Calculated properties

Crystal, Symmetry, System, Theory, Volume per atom [Å^3/atom], lab value
MnGe2O6, P42/mnm, -, HSE06, 9.2, -
Ce3PuO8, Cmmm, -, r²SCAN, 13.3, -
YSc4Zr, Amm2, -, r²SCAN, 25.8, -
spinel ZnSc2O4, -, -, HSEsol, 11.6, -
CrV2O5, Cc, -, r2SCAN+U, 10.2, -
ordered Cu3TaSe3.875S0.125, R3m, -, r2SCANh, 22.9, -
zircon-type LuPO4, -, -, r2SCAN+rVV10, 11.3, "volume = 11.44 Å³/atom (298 K, diffraction)"
Sc7Ge2Te2, Imm2, -, r²SCAN, 22.4, -
LiHfGe, P4/nmm, -, r²SCAN, 17.1, -
La2Ni9Sb, Cmmm, -, r²SCAN, 14.8, -
CeHfO4, C2/c, -, r²SCAN, 12.8, -
Cd8Zn23AuTe32, P-42m, -, r2SCAN+rVV10, 29.7, -
Li6CdPb, R-3m, -, r2SCAN+rVV10, 18.2, -
IrIn16Ga15Sb32, Imm2, -, r2SCAN+rVV10, 31.4, -
L12 TaRh3, Pm-3m, -, r²SCAN, 14.4, volume = 14.38 Å³/atom (diffraction)
YMoN2, Pnma, -, PBEsol, 11.7, -
ordered Cd0.5Zn0.5GeP2, I-4, -, r²SCAN, 21.2, -
ordered CdTe0.75S0.25, Pmm2, -, HSE06+D3, 31.0, -
TlCr3O8, C2/m, -, HSE06, 15.9, -
SiSeS, P21/c, -, r2SCAN+rVV10, 25.0, -
ScSb3Se6, P21/m, -, r2SCAN+rVV10, 26.7, -
GeS2, R-3m, nonmagnetic calculation, HSE06+D3, 19.0, GeS2 (I-42d): volume = 22.88 Å³/atom (diffraction)
Bi2Sn3Te2S4, R-3m, -, r2SCAN+rVV10, 27.6, -
Mg8Hg8Cd15ZnSe32, P-4, -, HSEsol, 27.4, -